Computed values

compound	symmetry	case	theory	remark	result	lab value
yttrium gallium aluminum nitride (YGa2AlN4)	P-42m	-	SevenNet-l3i5 (machine-learned potential)	-	bulk modulus 154 GPa	-
SnTiSSe3	P3m1	-	PET-MAD-S 1.6+D3(BJ) (machine-learned potential)	without LO-TO splitting	highest phonon wavenumber at q = 0 (without LO–TO splitting) 322 cm^-1	-
In5PAs4	I-4m2	+1.5% uniaxial strain along [110]	PBEsol	-	volume per atom 27.7 Å3/atom	-
ordered ZnS0.875Se0.125	P3m1	(0001) biaxial strain, ε = +1.5%	PBE	-	a-axis lattice constant 3.929 angstrom; c lattice constant 25.10 angstrom; ρ_calc 4.090 g/cm³; nearest-neighbor distance averaged over all atoms 2.367 angstrom; minimum first-shell coordination distance d_min of Zn 2.352 angstrom; d_max from Zn to its first coordination shell 2.478 angstrom	-
SbBN2	Cm	-	rVV10	-	ΔH_f 0.00 eV per atom	-
chromium oxide (Cr3O)	P-31c	under uniaxial strain of +1.2% in the [0001] direction	CHGNet 0.3.0 (machine-learned potential)	-	volume per atom 10.1 Å3/atom	-
B6N5P	Cm	-	MACE-MPA-0 (machine-learned potential)	-	bulk modulus 297 GPa	-
hexagonal vanadium diboride	-	-	LAK	-	volume per atom 7.9 Å3/atom	volume 7.82 Å³/atom (diffraction)
Hg-Bi compound Hg3Bi2	Pn-3m	-	PW91	doubtful	density of electronic states g(E) within roughly 0.2 eV on either side of the Fermi level 0.572 states/eV per atom	-
indium gallium yttrium nitride (InGaY2N4)	P-42m	-	PBEsol	-	hole effective mass m_h* harmonically averaged over directions 1.646 m_e	-
Hg4SSe2Te	P3m1	-	PET-OMAD-S (machine-learned potential)	-	volume per atom 29.3 Å3/atom	-
Ru-Co-Ni compound RuCo6Ni	Pm	-	MACE-MPA-0 (machine-learned potential)	-	ΔH_f 0.09 eV per atom	-
sodium lithium magnesium fluoride (NaLiMg2F6)	Amm2	(100) biaxial strain, ε = +2%	HSE06@PBE	-	calculated minimum direct band gap 9.182 eV	-
Na3PSe3	P213	-	PET-OMAD-S (machine-learned potential)	-	longitudinal wave velocity of the polycrystalline aggregate 3.218 km/s; polycrystalline transverse sound velocity 1.783 km/s; Debye temperature Θ_D from the average sound velocity 204.3 K	-
La-Cu-Ag compound La2Cu2Ag	P4/mbm	-	LDA (VWN)	doubtful	density of electronic states g(E) within roughly 0.2 eV on either side of the Fermi level 0.697 states/eV per atom	-
tin niobium sulfide (SnNb2S6)	P-3m1	constrained to the SnPt2S6 lattice	PBE+D3(BJ)	without LO-TO splitting	highest phonon wavenumber at q = 0 (without LO–TO splitting) 361 cm^-1	-